Mn5CoNi (R3m), +2% biaxial strain in the (0001) plane
functional: PET-OMAD-S (machine-learned potential)
volume: 10.5 Å³ per atom

rutile tin dioxide (P4_2/mnm), ε_biax = -1.5% in the (100) plane
functional: DFT (PBEsol)
volume: 12.1 Å³ per atom
lab value: unstrained SnO2 (P42/mnm): volume = 11.91 Å³/atom (diffraction)

triclinic C4H8N10O8 (P-1), ε_biax = +1.5% in the (001) plane
functional: rVV10
volume: 9.8 Å³ per atom
lab value: unstrained C4H8N10O8 (P-1): volume = 9.79 Å³/atom (296 K, diffraction)

cubic ZrCd3 (Pm-3m)
functional: r2SCAN meta-GGA
volume: 21.2 Å³ per atom
lab value: ZrCd3 (P4/mmm): volume = 20.99 Å³/atom (diffraction)

15R-zinc sulfide, under uniaxial strain of -1.5% in the [0001] direction
functional: DFT (PBEsol)
volume: 19.1 Å³ per atom
lab value: unstrained ZnS (15-layer polytype, R3m): volume = 19.85 Å³/atom (diffraction)

Li3N (Cmcm)
functional: DFT (PBEsol)
volume: 8.4 Å³ per atom
lab value: Li3N (P6/mmm): volume = 11.36 Å³/atom (diffraction)

rhombohedral CrNiF6 (R-3), ε_biax = -3% in the (0001) plane
functional: HSE06 hybrid DFT
volume: 11.7 Å³ per atom

tetragonal thallium indium ditelluride, ε_biax = -2% in the (100) plane
functional: PET-OMat-S (machine-learned potential)
volume: 34.1 Å³ per atom
lab value: unstrained TlInTe2 (I4/mcm): volume = 32.38 Å³/atom (diffraction)

C2Cl6Zn (P21/c), at 2 GPa
functional: rVV10
volume: 21.4 Å³ per atom

monoclinic LiCd2GaSe3S (Cc)
functional: PET-OMat-S+D3(BJ) (machine-learned potential)
volume: 24.7 Å³ per atom

orthorhombic CsHg2InTe4 (I222)
functional: DFT (PBEsol)
volume: 38.7 Å³ per atom

orthorhombic VTaS4 (Pnc2)
functional: MACE-MPA-0 (machine-learned potential)
volume: 19.0 Å³ per atom